Simulation summary

hybrid DFT (HSE06) run on ZnMoO4, B substituting for Zn in a sheet, 1 in 6 (remark: doubtful) finished: IP = 6.0 eV
hybrid DFT (HSE06) run on ScGeBiTe4 (R3m, no. 160), nanosheet, number of layers: 1 (remark: doubtful) finished: IP = 6.1 eV
hybrid DFT (HSE06) run on imiterite (Ag2HgS2) (P21/c), (010) surface, 15.7 Å film finished: IP = 6.0 eV
DFT (LDA) run on (11-20) InGa3AsSb3 surface (R3m, no. 160), 4.3 Å thin film finished: IP = 5.1 eV
DFT (LDA) run on rhombohedral WS2, nanosheet, number of layers: 3 (remark: doubtful) finished: IP = 5.5 eV [observed: WS2 (R3m): ionisation energy 5.74 eV (film, 1 layer)]
DFT (r2SCAN) run on (11-20) Ge2HfTiO6 surface (R3m, no. 160), 11.2 Å thin film finished: IP = 4.5 eV
DFT (r2SCAN) run on Ga2AlSb3 (gallium aluminum antimonide) (Cmc21, no. 36), (100)-oriented surface, 13.0 Å thin film finished: IP = 4.9 eV
sX-LDA run on InSb5Se4Te5 (Cm), sheet, 2 layers (remark: doubtful) finished: IP = 5.2 eV
DFT (LDA) run on ScTaS4 (scandium tantalum sulfide) (P2/m, no. 10), nanosheet, number of layers: 2 finished: IP = 6.2 eV
hybrid DFT (HSE06) run on (001) WSi2O6 surface (C2/c, no. 15), 4.8 Å thin film finished: IP = 5.9 eV
DFT-PBEsol run on (010) In3SbS6 surface (P21/m, no. 11), 3.8 Å thin film finished: IP = 6.2 eV
DFT (LDA) run on ZrSnS2Se2 (Pmn21, no. 31), nanosheet, number of layers: 2 finished: IP = 6.4 eV
N12-SX run on Na3LiWO5 (sodium lithium tungsten oxide) (P-1, no. 2), (010)-oriented surface, 11.4 Å thin film finished: IP = 5.3 eV
DFT (r2SCAN) run on Na2CrO4 (I-42m), (100) surface, 8.3 Å film finished: IP = 7.2 eV
DFT (r2SCAN) run on BeHgS2 (beryllium mercury sulfide) (I-42d, no. 122), (110)-oriented surface, 5.8 Å thin film finished: IP = 6.5 eV
DFT (LDA) run on TiCl2 (C2/m), sheet, 2 layers finished: IP = 4.8 eV
rMGGAC run on AgIBr2 (C2/m), (100) surface, 7.4 Å film finished: IP = 6.1 eV
DFT-PBEsol run on SnSTe (Imma), (110) surface, 8.3 Å film finished: IP = 5.5 eV
DFT (r2SCAN) run on (11-20) InAl4P3Sb2 surface (R3m, no. 160), 6.2 Å thin film finished: IP = 5.4 eV
HISS run on Ti2TeSe6, Po dopant on a Te site (PoTe) in a sheet, 1/5 substitution finished: IP = 6.2 eV
DFT (LDA) run on InAlSe2 (indium aluminum selenide) (C2/c, no. 15), (001)-oriented surface, 7.4 Å thin film finished: IP = 5.1 eV
hybrid DFT (HSE06) run on Pb2HgS2I2 (C2/m), (010) surface, 8.9 Å film finished: IP = 6.2 eV
sX-LDA run on CdZn4Te5 (cadmium zinc telluride) (Cm, no. 8), (010)-oriented surface, 8.7 Å thin film finished: IP = 5.9 eV
r2SCAN+rVV10 run on γ-PdCl2, nanosheet, number of layers: 4 finished: IP = 6.6 eV